DFT results

In experiments on W (Im-3m), the product of resistivity and mean free path is 10.1 10⁻¹⁶ Ω m² (film, by Fuchs' model, Fuchs-Sondheimer fit of resistivity against thickness). In experiments on unstrained W (Im-3m), the plasma energy is 6.2 eV (295 K, Drude fit). Within OFR2, tungsten (+2.25% uniaxial strain along [110]) is found to have a density of states within about 0.2 eV of the Fermi level of 0.446 states/eV per atom, a mean Fermi velocity of 8.128 10⁵ m/s, a Drude plasma energy (mean over directions) of 7.494 eV, a resistivity times mean free path, ρλ (mean over directions) of 8.499 10⁻¹⁶ Ω m² and a uniaxial stress, positive in tension of 8.001 GPa.
La2PdZnAs2O2 (P-4m2, #115) (+2.4% biaxial strain in the (110) plane) was studied in PBEsol, where its density of states within about 0.2 eV of the Fermi level equals 0.455 states/eV per atom, its energy relative to the unstrained cell equals 8.357 meV/atom and its mean in-plane stress, positive in tension equals 3.026 GPa.
Within vdW-DF-cx, SnSTe (R-3m, #166) (on the lattice of TiSTe) is found to have a density of states within about 0.2 eV of the Fermi level of 0.449 states/eV per atom.
Nb2MoPt (P4/mmm, #123) was studied in PBEsol, where its density of states within about 0.2 eV of the Fermi level equals 0.908 states/eV per atom, its mean Fermi velocity equals 3.906 10⁵ m/s, its shear modulus (Hill average) equals 67.41 GPa, its Young's modulus (Hill average) equals 184.6 GPa, its elastic constant C11 equals 324.7 GPa and its elastic constant C12 equals 196.7 GPa.
MgRh2PtB (P4/mmm, #123) was studied in TM, where its density of states within about 0.2 eV of the Fermi level equals 0.714 states/eV per atom.
Within r2SCAN, LaAgMgIn4 (P4/mmm, #123) is found to have a density of states within about 0.2 eV of the Fermi level of 0.423 states/eV per atom.
VCu2Zn (P4/mmm) was studied in SCAN+rVV10, where its density of states within about 0.2 eV of the Fermi level equals 0.674 states/eV per atom and its mean Fermi velocity equals 4.562 10⁵ m/s.
Within PBEsol, BeSiB (F-43m) (on the lattice of BeAlB) is found to have a density of states within about 0.2 eV of the Fermi level of 0.363 states/eV per atom, a mean Fermi velocity of 9.686 10⁵ m/s, a Drude plasma energy (mean over directions) of 9.841 eV and a resistivity times mean free path, ρλ (mean over directions) of 5.363 10⁻¹⁶ Ω m².
Within WC, La2AgC (R-3m, #166) (on the lattice of Y2AgC) is found to have a density of states within about 0.2 eV of the Fermi level of 0.689 states/eV per atom and a mean Fermi velocity of 3.118 10⁵ m/s.
Within PBEsol, Sr4CoCuAg2N2 (I4/mmm, #139) is found to have a density of states within about 0.2 eV of the Fermi level of 0.485 states/eV per atom, a spin polarisation near the Fermi level of -17.63 % and a largest spin moment on one atom of 0.851 μB.
SrZrCu2 (P4/mmm, #123) was studied in PBEsol, where its density of states within about 0.2 eV of the Fermi level equals 0.912 states/eV per atom, its mean Fermi velocity equals 3.073 10⁵ m/s, its shear modulus (Hill average) equals 30.38 GPa, its Young's modulus (Hill average) equals 79.05 GPa, its elastic constant C11 equals 101.0 GPa and its elastic constant C12 equals 57.87 GPa.
YCuAu2 (P4/mmm, #123) was studied in WC+SOC, where its density of states within about 0.2 eV of the Fermi level equals 0.572 states/eV per atom and its mean Fermi velocity equals 5.635 10⁵ m/s.